DFT results

When Ag2MgSnTe4 in I-4, #82 (+1.2% [100] uniaxial strain) is calculated with PBEsol (remark: without LO-TO splitting), the highest Γ-point phonon frequency is 247 1/cm.
We ran PBEsol on ordered Sr0.5Ba0.5O2 in C2, #5 (with the lattice vectors of SrCaO4) (remark: doubtful: this method may have relaxed the cell to another structure than the given one; without LO-TO splitting) and found that its highest Γ-point phonon frequency is 992 1/cm.
When Bi2O6Sr in P-31m, #162 (biaxially strained by +1.5% in the (10-10) plane) is calculated with r2SCAN (remark: without LO-TO splitting), the highest Γ-point phonon frequency is 570 1/cm.
When LuO3 in Cmcm, #63 (under biaxial strain of +2% in the (001) plane, other dimensions fixed) is calculated with r2SCAN (remark: without LO-TO splitting), the highest Γ-point phonon frequency is 1179 1/cm.
We ran PET-MAD-S 1.6 (machine-learned potential) on InAl5P3N3 in P3m1 (remark: without LO-TO splitting) and found that its highest Γ-point phonon frequency is 737 1/cm.
When ordered CdS0.8Se0.2 in Imm2, #44 is calculated with PBEsol (remark: without LO-TO splitting), the highest Γ-point phonon frequency is 290 1/cm.
When ordered Ge0.3Si0.7 in Imm2, #44 is calculated with PET-MAD-S 1.6 (machine-learned potential) (remark: without LO-TO splitting), the highest Γ-point phonon frequency is 498 1/cm. In experiments on Ge0.3Si0.7 (alloy, Fd-3m), the highest zone-centre phonon is 499 cm⁻¹ (film, Raman).
We ran r2SCAN on CaHfN2 in P4/nmm, #129 (remark: without LO-TO splitting) and found that its highest Γ-point phonon frequency is 764 1/cm.
We ran PBEsol on MgTiRhGa in F-43m (remark: without LO-TO splitting) and found that its highest Γ-point phonon frequency is 342 1/cm.
We ran HSE06 on Sr2AsI in R-3m (+3% uniaxial strain along [1-100], other dimensions held) (remark: without LO-TO splitting) and found that its highest Γ-point phonon frequency is 149 1/cm.
We ran PET-MAD-S 1.6 (machine-learned potential) on AlF6Sc in Fm-3m, #225 (remark: without LO-TO splitting) and found that its highest Γ-point phonon frequency is 681 1/cm.
When ordered Cs1.5Rb0.5Te in P-4m2, #115 is calculated with r2SCAN (remark: without LO-TO splitting), the highest Γ-point phonon frequency is 79 1/cm.
We ran r2SCAN on MnSnZn in P4/nmm, #129 (remark: not the ground state; without LO-TO splitting) and found that its highest Γ-point phonon frequency is 210 1/cm.
We ran r2SCAN on MgCdZn2S4 in P-42m (remark: without LO-TO splitting) and found that its highest Γ-point phonon frequency is 357 1/cm.
We ran PBEsol on Se3W in Pm-3m, #221 (biaxially strained by +1.6% in the (001) plane) (remark: doubtful: the k-mesh, or the interpolation on it, may be too coarse; without LO-TO splitting) and found that its highest Γ-point phonon frequency is 252 1/cm.
When Y4RuCo in I422 (on the lattice of Sc4RuCo) is calculated with PBEsol (remark: without LO-TO splitting), the highest Γ-point phonon frequency is 248 1/cm.